Formula & Symmetry & System & Functional & Result & lab value \\
\hline
NaPbSeBr & P4/nmm & - & a fit to the RPA's screening (on r²SCAN's bands) & screening parameter μ 1.09 Å⁻¹ & - \\
ScH$_{2}$I & Cmc2$_{1}$ & - & r²SCAN+rVV10 & volume per atom 18.6 Å³ per atom & - \\
ReRh$_{2}$ & Cmcm & - & linear response in PBEsol & electron-phonon coupling parameter λ$_{el}$-ph 0.35 & - \\
Na2TaNbS4 & P-6m2 & temperature: 300 & Boltzmann equation in PET-MAD, on a structure that the potential relaxed and DFT didn't & mean LTC at 300 K (phonon Boltzmann equation, machine-learned force field) 10.88 W/mK; largest eigenvalue of the κ$_{l}$ tensor at 300 K (MLIP + BTE) 15.12 W/mK; phonon thermal conductivity κ$_{ph}$ in the direction where it is lowest, from the Boltzmann equation with an ML potential at 300 K 2.39 W/mK; max-to-min anisotropy ratio of the phonon thermal conductivity at 300 K from BTE calculations with a machine-learned force field 6.33; Tr(κ$_{L}$)/3 of the isotope-pure crystal at 300 K from the phonon Boltzmann equation with an ML interatomic potential 10.92 W/mK; average phonon linewidth-to-frequency ratio at 300 K from the Boltzmann transport equation with a machine-learned interatomic potential 1.1 % & - \\
ZrMo$_{4}$Tc$_{4}$ & I4/mmm & - & r2SCAN meta-GGA & net magnetization 0.00 μB per atom & - \\
Li$_{2}$O$_{2}$ & Pmmn & - & r2SCAN meta-GGA & ε$_{inf}$ 2.74; min. optical phonon freq. 113 cm-1; ω$_{max}$(Γ) with LO–TO splitting 867 cm-1; Pekar factor 1/ε$_{∞}$ − 1/ε_0 0.250 & - \\
hexagonal YSF & - & - & r2SCAN meta-GGA & volume per atom 19.8 Å³ per atom & volume 19.88 Å³/atom (diffraction) \\
SnBrF & Pmn21 & - & r²SCAN+rVV10 & volume per atom 22.6 Å³ per atom & - \\
Rb$_{2}$HfI$_{4}$Br$_{2}$ & I4/mmm & - & r2SCAN meta-GGA & ε$_{inf}$ 3.56; frequency of the lowest Γ-point optical mode -25 cm-1; ω$_{max}$(Γ) with LO–TO splitting 227 cm-1 & - \\
CsH$_{2}$PO$_{4}$ & P2$_{1}$ & - & r2SCAN meta-GGA & ε$_{∞}$ (r2SCAN) 2.37 & - \\
CsHfF5 & C2/m & - & r2SCAN meta-GGA & net magnetization 0.00 μB per atom & - \\
La2SnSe4 & I212121 & - & HSE06 hybrid DFT & computed VBM–CBM gap 1.99 eV & - \\